Simulation summary

Measurements on TiO2 (I41/amd) find a volume of 12.01 Å³/atom (diffraction). When anatase titanium dioxide (I41/amd, No. 141) is calculated with Buckingham (force field), the volume per atom is 11.3 Å3/atom.

Experimentally, LiPt (P-6m2) has a volume of 13.62 Å³/atom (diffraction). When LiPt (P-6m2, No. 187) is calculated with r²SCAN, the volume per atom is 13.6 Å3/atom.

Experiment gives SrS (Fm-3m) a volume of 27.27 Å³/atom (diffraction). When rock-salt strontium sulfide (Fm-3m, No. 225) is calculated with PET-OMat-S (machine-learned potential), the volume per atom is 27.9 Å3/atom.

In the lab, unstrained MgF2 (P42/mnm) shows a volume of 10.73 Å³/atom (diffraction). We ran PBE+D3(BJ) on rutile magnesium fluoride (+1% uniaxial strain along [001]) and found that its volume per atom is 11.1 Å3/atom.